DFT results

| compound | symmetry | system | functional | result | measured |
|---|---|---|---|---|---|
| NaRa2O6Br | No. 225 | - | PET-MAD-S 1.6 (machine-learned potential) | volume 14.2 Å³/atom | - |
| Ag2CdSnTe4 | No. 121 | - | PBEsol | volume 32.8 Å³/atom | - |
| YWN3 | No. 40 | - | r2SCAN | formation energy -1.20 eV/atom | - |
| A15 Nb3Sb | - | under 8 GPa pressure | LDA | volume 17.0 Å³/atom | Nb3Sb (Pm-3n) at ambient pressure: volume 18.19 Å³/atom (diffraction) |
| VIr2Zn | No. 123 | ε_biax = +1% in the (001) plane | HSE06 | volume 13.8 Å³/atom | - |
| HfPtNiCu | No. 47 | - | r2SCAN | density 14.32 g/cm³; mean distance to the nearest neighbour 2.677 Å; lattice constant a 3.783 Å; lattice constant b 3.790 Å; lattice constant c 4.009 Å; mean distance from the Hf site to its 12 nearest neighbours 2.731 Å | - |
| Al3N2P | Imm2 | +0.8% biaxial strain in the (001) plane | LDA | volume 12.9 Å³/atom | - |
| MgAg2SiSe4 | No. 121 | - | PBEsol | formation energy -0.47 eV/atom | - |
| CdZn2S3 | No. 119 | (001) plane strained biaxially by +2.25%, remaining dimensions unchanged | r2SCAN | electron effective mass 0.17 m_e | - |
| BaMg2AgGa | No. 107 | at the lattice parameters of BaMg2InGa | r2SCAN | resistivity from phonons at 300 K (in the basal plane) 67.93 μΩ cm; resistivity from phonons at 300 K (along c) 45.51 μΩ cm; electron-phonon coupling constant λ 0.719; electrons' mean free path at 300 K 3.758 nm | - |
| AlAsSiSe | No. 156 | - | LDA | elastic constant C13 14.26 GPa; elastic constant C33 25.77 GPa; elastic constant C44 8.17 GPa; Poisson's ratio (Hill average) 0.253 | - |
| tantalum monosulfide | No. 194 | - | LDA | density of states within about 0.4 eV of the Fermi level 0.545 states/eV per atom | - |